With MACE-MPA-0 (machine-learned potential), we obtain for cubic InCr4NiSe8 (F-43m) a polycrystalline longitudinal sound velocity of 4.123 km/s, an isotropic aggregate V_S of 2.029 km/s and an elastic-constant Debye temperature T_D of 244.8 K.
With DFT-HSE06, we obtain for AlSiSbN4 (R3) a volume per atom of 16.6 Å^3/atom.
Calculations on tetragonal YScTa2O8 (I-4) (lattice parameters set to YLuTa2O8 values) with DFT-r2SCAN (remark: doubtful) yield a reciprocal of the direction-averaged inverse hole effective mass of 2.095 mₑ.
Calculations on Hf4NbCN4 (R3m) with MACE-MPA-0 (machine-learned potential) yield an incompressibility of 276 GPa.
Calculations on cubic BaMoS3 (Pm-3m) with HSE12 yield an incompressibility of 100 GPa.
With DFT-r2SCAN, we obtain for BaCoF6 (R-3m) a volume per atom of 14.0 Å^3/atom.
Calculations on trigonal VSn2Pt2S10 (P-3m1) (lattice parameters set to VSn2Pt2Se10 values) with TASK yield a magnetic moment per atom of 0.07 μB/atom.
Calculations on orthorhombic LuZr4In (Cmmm) with PET-MAD-S 1.6 (machine-learned potential) yield a lowest zone-center optical phonon frequency (negative if imaginary) of 79.13 1/cm.
With BEEF-vdW, we obtain for trigonal WPtS3Te (P3m1) a DOS within ~0.2 eV of E_F of 0.424 states/eV per atom.
With SevenNet-0 (machine-learned potential), we obtain for orthorhombic TaNb5Mo6 (Immm) (+3% isotropic strain within the (100) plane) a volume per atom of 17.3 Å^3/atom.
With sX-LDA, we obtain for CsKO2 (C2/c) a calculated direct band gap of 3.240 eV.
Calculations on monoclinic K2SnSeTe (P21/m) with MS2 yield a volume per atom of 39.0 Å^3/atom.
Calculations on Nb2CoNiSi2 (R-3m) with PET-OMat-S (machine-learned potential) yield a lowest zone-center optical phonon frequency (negative if imaginary) of 82.96 1/cm.
With DFT-r2SCAN, we obtain for PuGa (Pm-3m) a DOS within ~0.2 eV of E_F of 2.641 states/eV per atom, an average v_F of 1.598 10⁵ m/s, a near-E_F spin polarization of 80.11 %, a highest spin magnetic moment among all atomic sites of 5.074 μB and a structural energy difference relative to the I4/mmm form of 88.07 meV per atom.
With r2SCAN+D3(BJ), we obtain for monoclinic C26H12Br4FeO2S12 (C2/c) (-2% isotropic strain within the (001) plane) a volume per atom of 14.8 Å^3/atom. In experiments on unstrained C26H12Br4FeO2S12 (C2/c), the volume is 15.47 Å³/atom (296 K, diffraction).
With r2SCAN+D4, we obtain for monoclinic C18H14N2S4 (P21/c) (-0.5% isotropic strain within the (100) plane) (remark: doubtful: the result may have an error that comes from the set-up or the analysis) an effective mass of electrons of 2.37 mₑ.
With DFT-r2SCAN, we obtain for Sc5Ge3 (P63/mcm) (-3% biaxial strain in the (0001) plane) a strain perpendicular to the (0001) plane of 1.578 %.
Calculations on trigonal MgBeMn4Se6 (P3m1) with SevenNet-0 (machine-learned potential) yield a formation energy from the elements of -0.55 eV/atom.
With SevenNet-l3i5 (machine-learned potential), we obtain for orthorhombic Pb2TaNbO7 (Amm2) a formation energy from the elements of -2.18 eV/atom.
Calculations on monoclinic PbGe2Cl6 (C2/m) (-3% strain along the [100] axis, no transverse cell relaxation) with DFT-r2SCAN yield a reciprocal of the direction-averaged inverse hole effective mass of 2.045 mₑ.
With DFT-r2SCAN, we obtain for A15 Mo3Al (Pm-3n) (-1% uniaxial strain along [111]) a DOS within ~0.2 eV of E_F of 0.440 states/eV per atom, a strain energy E_s of 1.455 meV per atom and a uniaxial stress σ (positive in tension) of -2.931 GPa.
With HSE06+D3, we obtain for monoclinic C28H32CdO9 (C2) a calculated direct band gap of 3.843 eV.
With DFT-r2SCAN, we obtain for monoclinic IrPt5 (C2/m) (under 16 GPa pressure) a volume per atom of 14.4 Å^3/atom.
Calculations on orthorhombic Pt2B (Pnnm) with DFT-HSE06 (remark: doubtful: it includes the strain energy of another functional's geometry) yield a formation energy from the elements of -0.37 eV/atom.
Calculations on hexagonal Cr5Ge3C (P63/mcm) (-3.6% uniaxial deformation along [0001]) with MVS yield a magnetic moment per atom of 0.84 μB/atom.
With HSE06+D3, we obtain for C7H4BrNS (P21) (at 4.5 GPa) a calculated direct band gap of 2.956 eV and a reciprocal of the direction-averaged inverse hole effective mass of 1.817 mₑ.
Calculations on TiZrCr (Imma) with MACE-MPA-0 (machine-learned potential) yield a volume per atom of 17.1 Å^3/atom.
Calculations on trigonal VSnS3Se (P3m1) with HSE06+D3(BJ) yield a calculated electronic band gap of 0.00 eV.
Calculations on triclinic ordered AgSn1.5Ge0.5As3 (P1) with MACE-MPA-0 (machine-learned potential) (remark: without LO-TO splitting) yield a maximum zone-center phonon frequency (no LO-TO splitting) of 221 1/cm.
With PET-OMat-S (machine-learned potential), we obtain for MgPb3S4 (C2/m) (-1% biaxial strain in the (001) plane) a volume per atom of 24.5 Å^3/atom.
With PET-MAD-S 1.6 (machine-learned potential), we obtain for tetragonal K2NiH4 (I4/mmm) (applied [001]–[100] shear of +2.25%) a strain energy E_s of 0.182 meV per atom and a shear stress σ_s of 0.173 GPa.
Calculations on LaAgGa (P63/mmc) with DFT-PBEsol yield a volume per atom of 22.8 Å^3/atom.